crystal; space group; system; method; remark; V/N [Å3/atom]; experimental value
Ba₂CN₂BrCl; Cm; -; r2SCAN; -; 25.9; -
ScY₂AlN₄; R-3m; -; LDA; -; 11.8; -
Mg₂Sc₂Cu; I4/mmm; -1.5% uniaxial strain parallel to [100]; r2SCAN; -; 20.6; -
cubic CeO₂; -; -1.5% uniaxial strain parallel to [001]; PBEsol; -; 13.0; unstrained CeO2 (Fm-3m): volume = 13.18 Å³/atom (298 K, diffraction)
W5TaN6; P3m1; -; PBEsol; -; 11.7; -
Al₄NP₂As; Cm; -; PBEsol; -; 17.9; -
BaMgSe₂; Cmcm; -; r2SCAN; -; 29.8; -
L12 TiPd₃; -; +0.75% isotropic strain within the (111) plane; MEAM (force field); -; 15.0; unstrained TiPd3 (Pm-3m): volume = 13.94 Å³/atom (diffraction)
Cd2Sn2S3Se; R3m; -; HSE06; -; 23.1; -
TiRh₂; Cmmm; +1% isotropic strain within the (001) plane; PET-OMAD-S (machine-learned potential); -; 14.1; -
CsKSeS; P3m1; -; WC; -; 36.6; -
Ba₂CrNbS₆; Fm-3m; -; PBEsol; not the ground state; 21.3; -